Computed values

Calculations on Sr3CaAu4Sb4 in Fmm2, no. 42 with DFT-r2SCAN yield a density of 7.768 g/cm³, a mean distance to the nearest neighbour of 2.949 Å, a lattice constant a of 8.991 Å, a lattice constant b of 9.308 Å, a lattice constant c of 16.12 Å and a mean distance from Sr to its 12 nearest neighbours of 3.506 Å.

Calculations on Pb2Sn2Te3Se in Cm, no. 8 with DFT-r2SCAN yield a density of 7.154 g/cm³, a mean distance to the nearest neighbour of 3.089 Å, a lattice constant a of 15.01 Å, a lattice constant b of 4.494 Å, a lattice constant c of 7.789 Å and a β of the conventional cell of 100.2 °.

With DFT-HSE06, we obtain for Na2PdC2 in P-3m1 a density of 3.207 g/cm³, a mean distance to the nearest neighbour of 1.957 Å, a lattice constant a of 4.481 Å, a lattice constant c of 5.253 Å and a mean distance from the Na site to its 12 nearest neighbours of 3.053 Å. In the lab, Na2PdC2 (P-3m1) shows a = 4.464 Å (powder diffraction).

Calculations on Ga7P5As2 in R3m, no. 160 with DFT-r2SCAN yield a density of 4.490 g/cm³, a mean distance to the nearest neighbour of 2.374 Å, a lattice constant a of 3.898 Å and a mean distance from the Ga site to its 4 nearest neighbours of 2.387 Å.

Calculations on TiMoInC in P6_3mc, no. 186 with DFT-r2SCAN yield a density of 7.669 g/cm³, a mean distance to the nearest neighbour of 2.324 Å, a lattice constant a of 3.105 Å, a lattice constant c of 14.03 Å and a mean distance from the Mo site to its 3 nearest neighbours of 2.128 Å.

Calculations on CsYCdI6 in P312 with DFT-r2SCAN yield a density of 3.972 g/cm³, a mean distance to the nearest neighbour of 3.113 Å, a lattice constant a of 7.762 Å, a lattice constant c of 8.778 Å and a mean distance from the I site to its 2 nearest neighbours of 3.027 Å.

Calculations on Cr3Co4Ge2 in P-3m1 with DFT-PBEsol yield a density of 8.796 g/cm³, a mean distance to the nearest neighbour of 2.422 Å, a lattice constant a of 3.969 Å, a lattice constant c of 7.429 Å and a mean distance from the Cr site to its 8 nearest neighbours of 2.448 Å.

Calculations on MgTi2Ir3 in P4/mmm, no. 123 with DFT-r2SCAN yield a density of 12.87 g/cm³, a mean distance to the nearest neighbour of 2.646 Å, a lattice constant a of 2.998 Å, a lattice constant c of 10.00 Å and a mean distance from the Mg site to its 12 nearest neighbours of 2.851 Å.

Calculations on MgPt5 in Cmmm, no. 65 with DFT-r2SCAN yield a density of 18.20 g/cm³, a mean distance to the nearest neighbour of 2.746 Å, a lattice constant a of 3.933 Å, a lattice constant b of 11.93 Å, a lattice constant c of 3.888 Å and a mean distance from the Pt site to its 12 nearest neighbours of 2.783 Å.

Calculations on ScCdPt4 in F-43m, no. 216 with DFT-r2SCAN yield a density of 14.93 g/cm³, a mean distance to the nearest neighbour of 2.789 Å, a lattice constant a of 7.473 Å and a mean distance from the Pt site to its 6 nearest neighbours of 2.642 Å.

Calculations on MnFeSn2 in Fm-3m with DFT-r2SCAN yield a density of 7.702 g/cm³, a mean distance to the nearest neighbour of 2.900 Å, a lattice constant a of 6.696 Å and a mean distance from the Sn site to its 8 nearest neighbours of 2.900 Å.

With DFT-r2SCAN, we obtain for Hf5NbAu2 in P-4m2, no. 115 a density of 14.55 g/cm³, a mean distance to the nearest neighbour of 2.766 Å, a lattice constant a of 5.421 Å, a lattice constant c of 5.355 Å, a mean distance from Nb to its 14 nearest neighbours of 3.135 Å and a mean distance from Hf to its 14 nearest neighbours of 3.138 Å.

With DFT-r2SCAN, we obtain for RbK2ScBr6 in R3, no. 146 a density of 3.019 g/cm³, a mean distance to the nearest neighbour of 2.855 Å, a lattice constant a of 7.998 Å, a lattice constant c of 20.50 Å and a mean distance from the Sc site to its 6 nearest neighbours of 2.669 Å.

With DFT-HSE06, we obtain for Cd4BeS5 in I-4m2, no. 119 a density of 4.488 g/cm³, a mean distance to the nearest neighbour of 2.436 Å, a lattice constant a of 3.957 Å, a lattice constant c of 29.25 Å and a mean distance from the Be site to its 4 nearest neighbours of 2.228 Å.

With DFT-r2SCAN, we obtain for AlGaNb2O8 in Cm, no. 8 a density of 4.692 g/cm³, a mean distance to the nearest neighbour of 1.873 Å, a lattice constant a of 12.30 Å, a lattice constant b of 3.785 Å, a lattice constant c of 6.552 Å and a β of the conventional cell of 107.8 °.

With DFT-r2SCAN, we obtain for CdSb2PbO6 in R3, no. 146 a density of 6.591 g/cm³, a mean distance to the nearest neighbour of 2.035 Å, a lattice constant a of 6.056 Å, a lattice constant c of 15.69 Å and a mean distance from the Sb site to its 6 nearest neighbours of 2.512 Å.

Calculations on Ge2CSi5 in I-4 with DFT-HSE06 yield a density of 3.516 g/cm³, a mean distance to the nearest neighbour of 2.103 Å, a lattice constant a of 5.223 Å, a lattice constant c of 10.31 Å, a mean distance from Ge to its 4 nearest neighbours of 2.402 Å and a mean distance from C to its 4 nearest neighbours of 1.940 Å.

Calculations on Be2Cd2HgSe5 in R3m, no. 160 with DFT-PBEsol yield a density of 5.917 g/cm³, a mean distance to the nearest neighbour of 2.407 Å, a lattice constant a of 4.006 Å, a lattice constant c of 50.78 Å and a mean distance from the Se site to its first shell of neighbours of 2.478 Å.

Calculations on W2GaP in P4mm, no. 99 with DFT-r2SCAN yield a density of 13.28 g/cm³, a mean distance to the nearest neighbour of 2.574 Å, a lattice constant a of 3.150 Å, a lattice constant c of 5.906 Å and a mean distance from the Ga site to its 9 nearest neighbours of 2.716 Å.

With DFT-r2SCAN, we obtain for HfSc3Pd2Au6 in I4mm a density of 13.18 g/cm³, a mean distance to the nearest neighbour of 2.843 Å, a lattice constant a of 4.968 Å, a lattice constant c of 17.43 Å, a mean distance from Sc to its 10 nearest neighbours of 2.878 Å and a mean distance from Hf to its 10 nearest neighbours of 2.877 Å.

Calculations on La3Y3MgIn2Al3 in Imm2, no. 44 with DFT-r2SCAN yield a density of 5.181 g/cm³, a mean distance to the nearest neighbour of 3.249 Å, a lattice constant a of 5.360 Å, a lattice constant b of 16.10 Å, a lattice constant c of 7.565 Å and a mean distance from In to its 8 nearest neighbours of 3.274 Å.

With DFT-r2SCAN, we obtain for SrPbBrCl3 in Pmm2, no. 25 a density of 4.458 g/cm³, a mean distance to the nearest neighbour of 3.027 Å, a lattice constant a of 5.005 Å, a lattice constant b of 5.035 Å, a lattice constant c of 7.109 Å and a mean distance from Cl to its 4 nearest neighbours of 3.066 Å.

With DFT-HSE06, we obtain for CsSnH in P2_1/m, no. 11 a density of 4.043 g/cm³, a mean distance to the nearest neighbour of 2.195 Å, a lattice constant a of 5.964 Å, a lattice constant b of 4.736 Å, a lattice constant c of 7.889 Å and a β of the conventional cell of 111.4 °.

With DFT-r2SCAN, we obtain for ordered CdSe0.8Te0.2 in R-3m, no. 166 a density of 6.967 g/cm³, a mean distance to the nearest neighbour of 2.861 Å, a lattice constant a of 4.066 Å, a lattice constant c of 50.22 Å and a mean distance from the Cd site to its 6 nearest neighbours of 2.885 Å.